Calculated properties

* Ga3P2As [P3m1], at 4 gigapascals: DFT (PBE) computed electronic band gap 1.4 eV
* 2H-WSe2 [P6_3/mmc]: DFT (LDA) atomic volume 19 Å^3/atom; vs experiment: volume = 20.15 Å³/atom (diffraction)
* orthorhombic GeS: rev-vdW-DF2 formation energy per atom -0.4 eV atom⁻¹; vs experiment: formation enthalpy = -69 kJ/mol (298 K)
* wurtzite MgS [P6_3mc]: DFT (PBEsol) (remark: doubtful) electron effective mass m* 0.26 m_e
* MgCdSn2O6 [R3], +1% biaxial strain in the (0001) plane: DFT (PBE) harmonic mean of the directional hole effective masses 2.259 m_e
* L12 ScIn3: r²SCAN+rVV10 D(E) averaged from about 0.2 eV below to about 0.2 eV above E_F 0.463 states/eV per atom, VRH shear modulus G 27.54 GPa, E_Hill 72.69 GPa, single-crystal elastic constant C11 108.4 GPa, single-crystal elastic constant C12 46.74 GPa, single-crystal elastic constant C44 25.53 GPa
* HfGeZrTiO8 [I-4], +2.4% biaxial (001) strain at constant perpendicular cell length: DFT (r2SCAN) electron effective mass m* 2.80 m_e
* BaCa2Bi2 [Cmc2_1]: hybrid DFT (HSE06) (remark: doubtful: the step to a band edge, which was taken from another method's bands, may not hold here) computed electronic band gap 0.3 eV
* AgCuO4 [Imma], -2% [010] uniaxial strain: DFT (PBE) largest O–ligand distance in the first coordination shell 2.075 Å, average Poisson strain 0.398 %
* defect chalcopyrite CdGa2Te4: DFT (PBE) (remark: doubtful) average high-frequency dielectric constant 10.01, polarization-averaged long-wavelength refractive index 3.163; vs experiment: refractive index = 3 (spectroscopic ellipsometry)
* ZrVSe4 [Pc]: DFT (PBEsol) atomic volume 21 Å^3/atom
* wurtzite CdTe [P63mc]: SCAN atomic volume 35 Å^3/atom; vs experiment: CdTe (F-43m): volume = 34.01 Å³/atom (diffraction)
* Ca3P2 [P-3m1], +2% uniaxial strain along [11-20], other dimensions held: GLLB-SC harmonic mean of the directional hole effective masses 0.543 m_e
* AsAlO3 [R3m], at 3 GPa: DFT (r2SCAN) electron effective mass m* 0.69 m_e
* ScAg2 [I4/mmm]: PET-OMAD-S (machine-learned potential) formation energy per atom -0.3 eV atom⁻¹
* HfMoN2 [P-6], +1% [0001] uniaxial strain: DFT (PBE) computed electronic band gap 0.0 eV